crystal  symmetry  system  lab value  theory  remark  result
ordered Sn$_{0.25}$Si$_{0.75}$  Pmma  under uniaxial strain of -1% in the [001] direction  -  rMS-RPBEl  -  electronic DOS in a window of about ±0.2 eV centered on the Fermi energy 0.089 states/eV per atom; energy difference ΔE with respect to the unstrained lattice 0.605 meV atom⁻¹; uniaxial stress (+ tensile, − compressive) -0.934 GPa
BeHSbSr  P3m1  under uniaxial strain of -3% in the [0001] direction  -  r²SCAN  without LO-TO splitting  highest Γ-point phonon frequency 1547 cm^-1
LaLu$_2$Zn  P4mm  -  -  r²SCAN  -  product of resistivity and electron mean free path in the ab plane 17.07 10⁻¹⁶ Ω m²; ρλ figure of merit for c-axis transport 31.07 10⁻¹⁶ Ω m²
SrCuZn  P4/nmm  -  -  r²SCAN  -  formation energy per atom -0.11 eV/atom
Be$_4$OSe$_3$  P$\bar{4}$3m  -  -  PBEsol  -  mean electronic dielectric constant ε$_∞$ 6.162; long-wavelength refractive index n$_∞$ averaged over polarisation directions 2.482; Δn (n$_e$ − n$_o$) 0.000
ordered Ga$_{0.5}$Al$_{0.5}$P$_{0.25}$As$_{0.75}$  Cm  -  -  PBEsol  -  minimum optical phonon frequency ω$_{min}$ at the Γ point (imaginary modes negative) 64.55 cm^-1
SiGeS2Se2  Imma  -  -  LDA  -  m$_e$* 0.28 m_e
Hf$_4$N$_2$SZn  P$\bar{6}$m2  -  -  MS-PBEl  -  electronic DOS in a window of about ±0.2 eV centered on the Fermi energy 0.285 states/eV per atom
AgBaNaS$_4$Sn  I$\bar{4}$  external pressure of 3 GPa  -  r²SCAN  -  minimum optical phonon frequency ω$_{min}$ at the Γ point (imaginary modes negative) 33.58 cm^-1; mean electronic dielectric constant ε$_∞$ 5.289; long-wavelength refractive index n$_∞$ averaged over polarisation directions 2.300; Δn (n$_e$ − n$_o$) -0.115
B$_4$MoNbTi$_2$  Amm2  -  -  PBEsol  -  room-temperature resistivity 15.3 uOhm cm
H$_6$KRuY  F$\bar{4}$3m  -  -  PBEsol  -  total (electronic + ionic) dielectric constant 16.9
Sr2P2O2S3  C2/m  -  -  MACE-MPA-0+D3(BJ) (machine-learned potential)  -  formation energy per atom -1.64 eV/atom
ordered K$_{0.5}$Na$_{0.5}$O$_3$At  R3  -  -  PBEsol  doubtful  total (electronic + ionic) dielectric constant 26.7
Ti2V3Fe  R-3m  -  -  PBEsol  -  elastic constant C$_{33}$ 273.9 GPa; elastic constant C$_{44}$ 71.79 GPa; Hill-averaged Poisson ratio 0.345; longitudinal wave speed c$_L$ in a polycrystal 6.637 km s⁻¹; transverse elastic wave velocity in the polycrystal 3.226 km s⁻¹; Debye temperature from elastic constants 451.1 K
B$_6$NP$_5$  P3m1  -  -  PBEsol  doubtful  mean electronic dielectric constant ε$_∞$ 8.920; long-wavelength refractive index n$_∞$ averaged over polarisation directions 2.987
BaLiSb$_2$Tl  I$\bar{4}$m2  -  -  PBEsol  without LO-TO splitting  highest Γ-point phonon frequency 233 cm^-1
beryllium selenide  P4/nmm  -  -  GFN1-xTB (tight binding)  doubtful: it relaxed to a cell whose proportions differ from the given one's by over 8%  minimum optical phonon frequency ω$_{min}$ at the Γ point (imaginary modes negative) 103.2 cm^-1
rock-salt titanium carbide  Fm$\bar{3}$m  -  volume = 10.13 Å³/atom (diffraction)  LDA  -  volume 9.6 A^3/atom
Pb$_3$S$_4$Sn  R$\bar{3}$m  -  -  PBEsol  -  minimum optical phonon frequency ω$_{min}$ at the Γ point (imaginary modes negative) 39.87 cm^-1
SrO2  Cmcm  -  SrO2 (I4/mmm): volume = 13.76 Å³/atom (diffraction)  r²SCAN  -  volume 17.4 A^3/atom
TiTe3  P21/m  -  -  rVV10  -  formation energy per atom -0.44 eV/atom
GaB2P3  P3m1  -  -  HSE12  -  volume 14.2 A^3/atom
ordered In$_{0.2}$Ga$_{0.4}$Al$_{0.4}$P  Cm  -  -  GW (G₀W₀@HSE06)  -  calculated VBM–CBM gap 2.47 eV
LaIr2Ga2  I4/mmm  -  -  r²SCAN  -  room-temperature resistivity 21.4 uOhm cm
InO  I4/mmm  -  -  HSE06  -  calculated VBM–CBM gap 1.63 eV
Li4In3Ga  P4/mmm  on the lattice of Mg4In3Ga  -  HSE06  -  electronic DOS in a window of about ±0.2 eV centered on the Fermi energy 0.351 states/eV per atom
TaNb2MoP4  P3m1  -  -  r²SCAN  -  formation energy per atom -0.97 eV/atom
BaF$_6$Sn$_2$  Immm  -  -  PET-MAD-S 1.6 (machine-learned potential)  without LO-TO splitting  highest Γ-point phonon frequency 313 cm^-1
Ge$_4$MoNbTi$_6$  C2/m  -  -  PET-OMat-S (machine-learned potential)  -  G$_H$ 48.20 GPa; E$_{VRH}$ 129.2 GPa; Hill-averaged Poisson ratio 0.340; longitudinal wave speed c$_L$ in a polycrystal 5.473 km s⁻¹; transverse elastic wave velocity in the polycrystal 2.696 km s⁻¹; Debye temperature from elastic constants 357.7 K
ordered Mg$_{0.25}$Cd$_{0.75}$S$_{0.5}$Te$_{0.5}$  Pm  -  -  PET-OMAD-S (machine-learned potential)  -  formation energy per atom -0.61 eV/atom
ordered Mg$_{0.25}$Zn$_{0.75}$Se  P3m1  -  -  r²SCAN  -  reciprocal of the direction-averaged inverse hole effective mass 0.377 m_e
Ag$_3$AlGa$_2$Se$_6$  P31m  -  -  PBEsol  -  volume 21.2 A^3/atom